Computed values

Calculations on ZrO2 in P42/nmc (at 7.5 GPa) with DFT-LDA yield a volume per atom of 10.5 Å^3/atom. In experiments on ZrO2 (P42/nmc) at ambient pressure, the volume is 11.16 Å³/atom (diffraction). Calculations on A-type La2O3 (+0.5% uniaxial strain along [11-20]) with GGA-PBEsol yield a volume per atom of 16.0 Å^3/atom. In the lab, unstrained La2O3 (Ia-3) shows a volume of 18.62 Å³/atom (diffraction). Calculations on OsAl2 in I4/mmm with DFT-LDA yield a volume per atom of 13.5 Å^3/atom. Calculations on double perovskite AgAsBr6Cs2 with GGA-PBEsol yield a volume per atom of 31.5 Å^3/atom. With DFT-LDA, we obtain for layered LiNbO2 (+1.5% biaxial strain in the (0001) plane) a volume per atom of 9.4 Å^3/atom. Experiment gives unstrained LiNbO2 (P63/mmc) a volume of 9.66 Å³/atom (diffraction). Calculations on rock-salt BaSe with GGA-PBEsol yield a volume per atom of 35.4 Å^3/atom. When it is measured, the volume is 35.94 Å³/atom (diffraction). Calculations on rhombohedral CNNaO in R3m with GGA-PBEsol yield a volume per atom of 14.1 Å^3/atom. Measurements on CNNaO (R3m) find a volume of 13.93 Å³/atom (diffraction). Calculations on rock-salt SbSc in Fm-3m (at 3 GPa) with GGA-PBEsol yield a volume per atom of 23.6 Å^3/atom. In the lab, SbSc (Fm-3m) at ambient pressure shows a volume of 25.05 Å³/atom (diffraction). With r²SCAN, we obtain for zinc-blende Sn0.5Ge0.5 (+1.5% biaxial strain in the (001) plane) a volume per atom of 29.2 Å^3/atom. Calculations on Cu in Fm-3m with DFT-LDA yield a volume per atom of 10.9 Å^3/atom. When it is measured, the volume is 11.49 Å³/atom (180 K, diffraction). With GGA-PBEsol, we obtain for trigonal NNbZr in P3m1 a volume per atom of 14.6 Å^3/atom. With GFN1-xTB (tight binding), we obtain for tetragonal ordered Sn0.125Si0.875 in P-4m2 a volume per atom of 23.0 Å^3/atom. With GFN1-xTB (tight binding), we obtain for zinc-blende GaAs in F-43m (at 6 GPa) a volume per atom of 22.1 Å^3/atom. Experimentally, GaAs (F-43m) at ambient pressure has a volume of 22.59 Å³/atom (diffraction). Calculations on hexagonal KO in P6_3/mmc with rev-vdW-DF2 yield a volume per atom of 17.9 Å^3/atom. In the lab, KO (Cmce) shows a volume of 19.10 Å³/atom (diffraction). Calculations on delafossite CuAlO2 in R-3m with GGA-PBEsol yield a volume per atom of 9.9 Å^3/atom. Experiment gives it a volume of 10.04 Å³/atom (diffraction). Calculations on hexagonal Co6TaTi in P-6m2 with PET-OMat-S (machine-learned potential) yield a volume per atom of 11.8 Å^3/atom.